When ringwoodite (magnesium orthosilicate) is calculated with TPSS, the computed band gap is 5.12 eV. Experiment gives Mg2SiO4 (Pnma) an optical gap of 8.4 eV (optical absorption and reflectivity). When In8PAs7 in #6 is calculated with DFT-PBE, the computed band gap is 0.00 eV. When NiTiCl6 (nickel titanium chloride) in #146 ((0001) in-plane biaxial strain of -3%) is calculated with rev-vdW-DF2, the max. atomic spin moment ms is 1.374 Bohr magnetons, the E_strain is 10.31 meV atom⁻¹ and the mean in-plane stress σ∥ (positive = tensile) is -2.289 GPa. When Ga3Al2N5 in R3m (-0.75% biaxial strain in the (0001) plane) is calculated with DFT (r2SCAN), the εzz (z normal to the (0001) plane) is 0.293 %. We ran LAK on TiN in Fm-3m (on the lattice of InN) and found that its electronic density of states near the Fermi level (within about 0.2 eV) is 0.666 states/eV per atom and its average vF is 4.963 10⁵ m/s. We ran DFT-PBE on BaMgS2 (barium magnesium sulfide) in #166 and found that its electron effective mass is 0.46 m_e. When SrCaSbI in Pmmm is calculated with DFT-PBEsol, the B0 is 31 GPa. When orthorhombic BTO ((001) in-plane biaxial strain of +1%) is calculated with MACE-MPA-0 (machine-learned potential), the volume per atom is 13.7 Å³ per atom. As measured, unstrained BaTiO3 (Amm2) has a volume of 12.85 Å³/atom (diffraction). When a freestanding sheet of Ga4Se3S is calculated with GLLB-SC (remark: doubtful), the hole eff. mass (directional harmonic avg.) is 2.715 m_e. When Si7Ge4Sn3 in Cm is calculated with PET-OMat-S (machine-learned potential), the polycrystalline shear modulus in the Voigt-Reuss-Hill approximation is 41.57 GPa, the aggregate Young's modulus Y (VRH) is 102.0 GPa, the VRH Poisson's ratio is 0.227, the calculated Vickers hardness (empirical relation) is 6.278 GPa, the aggregate compressional wave velocity VP is 5.343 km/s and the shear sound speed (polycrystalline) is 3.177 km/s. When potassium iodide in #194 is calculated with DFT-PBE (remark: without LO-TO splitting), the highest optical phonon frequency at Γ is 133 1/cm. In the lab, KI (Fm-3m) shows a highest zone-centre phonon of 101 cm⁻¹ (film, far-infrared transmission). We ran HSE03 on NaCl-type sodium bromide and found that its computed band gap is 5.21 eV. In experiments on it, the band gap is 7.5 eV (NaCl structure). We ran SevenNet-0 (machine-learned potential) on Sn3Si3N8 in #5 and found that its θD^el is 504.8 K. We ran DFT (r2SCAN) on a sheet of SnS2 (+3% biaxial strain in its plane) and found that its VBM depth below vacuum is 7.31 eV. We ran SCAN on Si2GeSn in #51 (+1.6% uniaxial strain parallel to [100]) and found that its electronic density of states near the Fermi level (within about 0.2 eV) is 0.079 states/eV per atom. When PbGeSSe in Pmc21 (-1.5% biaxial strain in the (010) plane, other dimensions held) is calculated with PW91, the hole eff. mass (directional harmonic avg.) is 0.996 m_e. When GeSi2N4 in #11 (-0.8% uniaxial strain parallel to [010]) is calculated with DFT-PBEsol, the volume per atom is 11.0 Å³ per atom. We ran DFT-PBE on AlNbC2 (aluminum niobium carbide) in #174 and found that its computed band gap is 0.00 eV. We ran DFT-PBE on InGaAlAs3 in P3m1 (-4.5% biaxial strain in the (0001) plane, other dimensions held) and found that its E_strain is 52.70 meV atom⁻¹ and its mean in-plane stress σ∥ (positive = tensile) is -7.990 GPa. We ran DFT-PBE on a sheet of Mg2SiSe6S (-1.5% biaxial strain in its plane) (remark: doubtful: the cells may differ in a second way, such as a distortion that only some of them made, so their differences needn't come from the stated change) and found that its mean nearest-neighbor separation is 2.350 Å, its thickness between the outermost atoms is 3.433 Å, its smallest first-neighbour distance of silicon is 2.253 Å and its maximum first-shell bond length around silicon is 2.352 Å. We ran DFT-PBEsol on Fe3CoPtNi intermetallic in #99 ((001) in-plane biaxial strain of -1%) and found that its εzz (z normal to the (001) plane) is 1.458 %. When potassium hexabromoselenate in #225 (+0.5% uniaxial strain parallel to [110]) is calculated with DFT-PBE (remark: doubtful), the hole eff. mass (directional harmonic avg.) is 1.172 m_e. We ran PET-OMat-S (machine-learned potential) on In3BP4 in P-43m and found that its calculated Vickers hardness (empirical relation) is 5.961 GPa, its aggregate compressional wave velocity VP is 5.276 km/s, its shear sound speed (polycrystalline) is 2.947 km/s and its θD^el is 349.2 K. We ran DFT-PBEsol on a freestanding sheet of Sc2SeTe2 (remark: doubtful) and found that its E_vac − E_CBM is 4.79 eV.